Task: estimate the revPBE+D3 result for SrIn2As2 in P63/mmc.
Answer: lattice constant a 4.225 Å and lattice constant c 18.034 Å
Experiment gives it a = 4.222, c = 18.11 Å (hexagonal EuIn2P2 type, single crystal, 200 K, single-crystal X-ray diffraction).

Q: What does r2SCAN+D4 give for CuHgSe2O6 in P21/c?
A: The lattice constant a is 7.544 Å, the lattice constant b is 10.352 Å, the lattice constant c is 7.440 Å and the cell angle β is 94.50 degrees.

Task: estimate the HSE06 result for ZnAs2 in P21/c.
Answer: lattice constant a 9.313 Å, lattice constant b 7.721 Å, lattice constant c 8.041 Å and cell angle β 102.49 degrees
In experiments on ZnAs2 (P21/c), a = 9.287, b = 7.691, c = 8.01 Å (X-ray diffraction, on the paper's own axes).

Q: What does PBE0 give for Ca4GdO10B3 in Cm?
A: The lattice constant a is 8.088 Å, the lattice constant b is 16.029 Å, the lattice constant c is 3.558 Å and the cell angle β is 101.35 degrees.
In experiments on it, a = 8.105, b = 16.032, c = 3.56 Å (295 K, powder XRD, on the paper's own axes).

Q: What does PBEsol give for LaAuSb2 in P4/nmm?
A: The lattice constant a is 4.428 Å and the lattice constant c is 10.319 Å.
Experiment gives it a = 4.436, c = 10.432 Å (diffraction).

Task: estimate the r2SCANh result for Sn2Ir in Fm-3m.
Answer: lattice constant a 6.339 Å
Experiment gives it a = 6.34 Å (cF12).

Q: What does r²SCAN give for GdNO5H2 in P21?
A: The lattice constant a is 6.324 Å, the lattice constant b is 3.722 Å, the lattice constant c is 7.739 Å and the cell angle β is 96.48 degrees.

Task: estimate the vdW-DF2 result for body-centered cubic W.
Answer: lattice constant a 3.241 Å
In the lab, it shows a = 3.164 Å (α, bcc).

Task: estimate the r2SCAN+D4 result for BiTeI in P3m1.
Answer: lattice constant a 4.373 Å and lattice constant c 7.075 Å
When it is measured, a = 4.339, c = 6.854 Å (hexagonal layered polar ambient-pressure phase, x-ray diffraction).

Q: What does revTPSS give for Cs2Hg3S4 in Ibam?
A: The lattice constant a is 6.283 Å, the lattice constant b is 11.760 Å and the lattice constant c is 14.567 Å.
Measurements on Cs2Hg3S4 (Ibam) find a = 6.278, b = 11.601, c = 14.431 Å (293 K, diffraction, on the paper's own axes).

Q: What does optB88-vdW give for TaMn2 in P63/mmc?
A: The lattice constant a is 4.790 Å and the lattice constant c is 7.903 Å.
In the lab, it shows a = 4.858, c = 7.956 Å (MgZn2 type (C14)).

Q: What does rev-vdW-DF2 give for Mo2Bi2O9 in P21/c?
A: The lattice constant a is 11.897 Å, the lattice constant b is 10.853 Å, the lattice constant c is 16.863 Å and the cell angle β is 134.63 degrees.

Q: What does vdW-DF3-opt2 give for Ba4B11O20F in Cmc21?
A: The lattice constant a is 18.857 Å, the lattice constant b is 10.668 Å and the lattice constant c is 8.613 Å.
When it is measured, a = 18.811, b = 10.715, c = 8.603 Å (296 K, diffraction, on the paper's own axes).

Q: What does vdW-DF3-opt2 give for L12 CrPt3 in Pm-3m?
A: The lattice constant a is 3.889 Å.
As measured, it has a = 3.873 Å (diffraction).

Q: What does r2SCAN0 give for NaCl-type PrAs?
A: The lattice constant a is 6.090 Å.
As measured, it has a = 5.997 Å (diffraction).

Task: estimate the HSEsol result for 1T-TiSe2 in P-3m1.
Answer: lattice constant a 3.494 Å and lattice constant c 6.140 Å
Experimentally, TiSe2 (P-3m1) has a = 3.533 Å.